{"formula": "In1 Pd2 Pu2", "sg": "P4/mbm", "xc": "DFT (PBEsol)", "remark": "not the ground state", "transverse sound velocity vt of the polycrystalline aggregate [km/s]": 1.567, "Debye temperature from elastic constants [K]": 188.5}
{"formula": "MnPtZn2", "sg": "P4/mmm", "case": "at 2.5 GPa", "xc": "DFT (PBEsol)", "V/N [A^3/atom]": 13}
{"formula": "Fe11 Ir4 Mn1", "sg": "Pm-3m", "case": "biaxially strained by -0.8% in the (001) plane", "xc": "r2SCAN meta-GGA", "volumetric mass density [g/cc]": 11.68, "mean nearest-neighbour distance [angstrom]": 2.538, "distance from iridium to the closest atom in its first coordination shell [angstrom]": 2.525, "longest Ir–neighbour distance in the first coordination sphere [angstrom]": 2.562, "strain perpendicular to the (001) plane [%]": 1.041}
{"formula": "Si3 Sn4", "sg": "R3m", "xc": "SCAN", "calculated electronic band gap [eV]": 0.0}
{"formula": "Fe2 In1 Si1", "sg": "P4/mmm", "case": "AFM stacking of FM (100) layers", "xc": "vdW-DF-cx", "electronic density of states near the Fermi level (within about 0.4 eV) [states/eV per atom]": 1.099, "maximum spin magnetic moment on a single atom [μB]": 0.513}
{"formula": "Cd1 Ga6 Hf3 Hg2", "sg": "C2/m", "case": "external pressure of 12 GPa", "xc": "PET-MAD-S 1.6 (machine-learned potential)", "V/N [A^3/atom]": 16}
{"formula": "Cr1 Hf4 N4", "sg": "I4/m", "xc": "BLYP", "total magnetic moment per atom [μB per atom]": 0.0}
{"formula": "As2 Hf1 Sb2 Zr3", "sg": "P3m1", "xc": "HSE06 hybrid DFT", "bulk elastic modulus [GPa]": 118}
{"formula": "Cr2GaC MAX phase", "case": "biaxially strained by -2% in the (0001) plane", "xc": "r2SCAN meta-GGA", "electronic density of states near the Fermi level (within about 0.2 eV) [states/eV per atom]": 0.659, "strain energy [meV/atom]": 10.31, "average in-plane stress (tensile positive) [GPa]": -7.857}
{"formula": "O1 Sn1", "sg": "Pmn21", "case": "strained +6.75% in shear between [100] and [001]", "xc": "mTASK", "harmonic average of the effective mass of holes over crystal directions [m_0]": 0.703}
{"formula": "Al5 Co2 Ni2 Pt1", "sg": "I4mm", "xc": "mBEEF", "calculated electronic band gap [eV]": 0.0}
{"formula": "S3 Se1 Te4 Zn8", "sg": "C2", "xc": "r2SCAN meta-GGA", "me* [m_0]": 0.14}
{"formula": "hcp Kr", "sg": "P63/mmc", "case": "at 1.5 GPa", "xc": "HSE06+D3", "calculated electronic band gap [eV]": 8.8, "observed": "Kr (Fm-3m) at ambient pressure: band gap 11.6 eV (exciton series limit in absorption and reflection)"}
{"formula": "CsRbH2", "sg": "P4/mmm", "case": "+1.2% biaxial strain in the (110) plane", "xc": "DFT (PBEsol)", "low-frequency dielectric constant": 14}
{"formula": "L12 TiPt3", "sg": "Pm-3m", "case": "uniaxially strained by -3% along [110]", "xc": "r2SCAN meta-GGA", "remark": "doubtful: two programs disagree under PBEsol", "optical constant n at 589 nm": 5.446}
{"formula": "Ag1 As1 F4", "sg": "Pmn21", "case": "lattice parameters set to AgSbF4 values", "xc": "r2SCAN meta-GGA", "remark": "doubtful", "harmonic average of the effective mass of holes over crystal directions [m_0]": 3.980}
{"formula": "Ni4AgPdSn8", "sg": "C2/m", "xc": "DFT (PBEsol)", "electronic density of states near the Fermi level (within about 0.4 eV) [states/eV per atom]": 0.365}
{"formula": "Cu1 O3 Y1", "sg": "Pm-3m", "xc": "TM", "formation energy per atom [eV atom⁻¹]": -2.0}
{"formula": "C4H6", "sg": "C2/m", "xc": "HSE06+D3(BJ)", "remark": "doubtful", "harmonic average of the effective mass of holes over crystal directions [m_0]": 1.304}
{"formula": "In3 S4", "sg": "C2/m", "case": "lattice parameters set to Bi3S4 values", "xc": "SCAN+rVV10", "electronic density of states near the Fermi level (within about 0.2 eV) [states/eV per atom]": 0.174}
{"formula": "Al1 Pt2 Ti1", "sg": "P4/mmm", "xc": "PET-OMat-S (machine-learned potential)", "VRH shear modulus G [GPa]": 61.95, "Hill Young's modulus EH [GPa]": 166.5, "C11 [GPa]": 214.9, "C12 [GPa]": 135.3, "C13 [GPa]": 168.3, "C33 [GPa]": 252.9}
{"formula": "Mn4GaSn3", "sg": "R3", "xc": "SevenNet-l3i5 (machine-learned potential)", "remark": "without LO-TO splitting", "ω_max(Γ) [cm⁻¹]": 175}
{"formula": "Cl1 N3", "sg": "Cmc21", "case": "external pressure of 1 GPa", "xc": "DD-r2SCANH", "calculated min. direct gap [eV]": 5.559}
{"formula": "Ag3 Ba2 Ni1 Si2", "sg": "P3m1", "case": "external pressure of 2 GPa", "xc": "HSEsol+SOC", "electronic density of states near the Fermi level (within about 0.2 eV) [states/eV per atom]": 0.311}
{"formula": "Al6 Cu1", "sg": "C2/m", "case": "external pressure of 5 GPa", "xc": "r2SCAN meta-GGA", "longest Al–neighbour distance in the first coordination sphere [angstrom]": 2.800, "relative volume variation [%]": -4.459}
{"formula": "Sn1 Sr2 Te3", "sg": "P-3m1", "case": "lattice parameters set to Ca2SnTe3 values", "xc": "r2SCAN meta-GGA", "bulk elastic modulus [GPa]": 56}
{"formula": "Ge2Sn3ZnO6", "sg": "P4mm", "case": "at 0.5 GPa", "xc": "HSE06 hybrid DFT", "calculated min. direct gap [eV]": 1.664, "harmonic average of the effective mass of holes over crystal directions [m_0]": 1.325}
{"formula": "Ni1 O8 Pt3", "sg": "P-3m1", "case": "biaxially strained by +1.5% in the (0001) plane", "xc": "r2SCAN+rVV10", "unit-cell edge length a [angstrom]": 6.187, "c-axis lattice parameter [angstrom]": 4.028, "volumetric mass density [g/cc]": 9.601, "mean nearest-neighbour distance [angstrom]": 1.970, "distance from nickel to the closest atom in its first coordination shell [angstrom]": 1.930, "longest Ni–neighbour distance in the first coordination sphere [angstrom]": 1.930}
{"formula": "C20H8N2S4", "sg": "P21", "case": "at 4.5 GPa", "xc": "rVV10", "lowest zone-centre optic mode frequency (negative when imaginary) [cm⁻¹]": 21.11}
{"formula": "Cd1 Li2 Se4 Si1", "sg": "I-42m", "xc": "HSE06 hybrid DFT", "calculated min. direct gap [eV]": 2.955, "harmonic average of the effective mass of holes over crystal directions [m_0]": 1.220}
{"formula": "Bi2 Ca1 Hf1 O6", "sg": "R3", "xc": "MACE-MPA-0 (machine-learned potential)", "VRH shear modulus G [GPa]": 29.89, "Hill Young's modulus EH [GPa]": 80.13, "C11 [GPa]": 154.4, "C12 [GPa]": 101.1, "C13 [GPa]": 43.01, "C33 [GPa]": 107.8}
{"formula": "Cd1 Se4 Te1 Zn4", "sg": "R3m", "xc": "PET-OMat-S (machine-learned potential)", "bulk elastic modulus [GPa]": 48}